DFT results

Cl$_4$Cs$_2$Ge (Fmm2) | HSE | theoretical direct band gap: 2.79 eV
MoO$_3$·H$_2$O (C2) | r2SCAN+D4 | atomic volume: 10.5 A^3/atom
BH$_4$I$_3$Sr$_2$ (R3m) | r²SCAN | magnetization M: 0.00 Bohr magnetons per atom
Na2AgAs (Cmcm) | HSE | atomic volume: 23.2 A^3/atom; vs measured: Na2AgAs (C2221): volume = 22.60 Å³/atom (diffraction)
GdCoO3 (R-3c) | a learned potential, at 300 K with vibrations, on a structure that the potential relaxed and DFT didn't | finite-temperature volume V at room temperature (MLIP, vibrations included): 10.37 A^3/atom
C$_3$Tb$_2$W$_2$ (C2/m) | GGA-PBEsol | direction-averaged CLTE (PBEsol, full QHA, T = 300 K): 5.5 ppm/K | degree of compensation of positive thermal expansion by NTE modes at room temperature, calculated with PBEsol: 0.0 % | PBEsol magnitude of the mean linear thermal expansivity at room temperature: 5.4 ppm/K
Hg$_2$KO$_4$Sc (C2/m) | r²SCAN | E$_{form}$: -1.70 eV atom⁻¹
GaNbO$_6$Pb$_2$ (Cm) | HSE | theoretical bandgap: 3.31 eV
gamma-MoNa$_2$O$_4$, temperature: 300 | self-consistent phonons (a learned potential corrected by PBEsol, on DFT's structure as the potential relaxed it when warm) | lowest static phonon frequency in the supercell at room temperature from SCPH with a PBEsol-corrected machine-learning potential: 12 cm^-1 | lowest static phonon frequency among modes that double the unit cell at room temperature from SCPH using a potential corrected to PBEsol: 32 cm^-1 | static frequency of the lowest zone-center optical phonon at room temperature (SCPH, PBEsol-corrected potential): 28 cm^-1 | static frequency of the lowest zone-centre optic mode, provided it is polar, at room temperature from SCPH using a potential corrected to PBEsol: 28 cm^-1 | anharmonicity measure σ at room temperature (SCPH, PBEsol-corrected potential): 0.26 | atomic volume at room temperature from SCPH with a PBEsol-corrected machine-learning potential: 15.56 A^3/atom; vs measured: MoNa2O4 (Fd-3m): volume = 13.50 Å³/atom (298 K, diffraction)
Ag$_3$Br$_4$Cu (Pm$\bar{3}$m) | HSE | theoretical direct band gap: 3.30 eV
GaGeSr$_6$ (P$\bar{6}$) | r²SCAN | mass density: 3.60 g/cc | formation energy with respect to competing phases: 42 meV per atom | density of states at the Fermi energy: 0.41 per eV per atom
Hg$_2$MoO$_8$Te$_2$ (C2/c) | r²SCAN | E$_{form}$: -1.17 eV atom⁻¹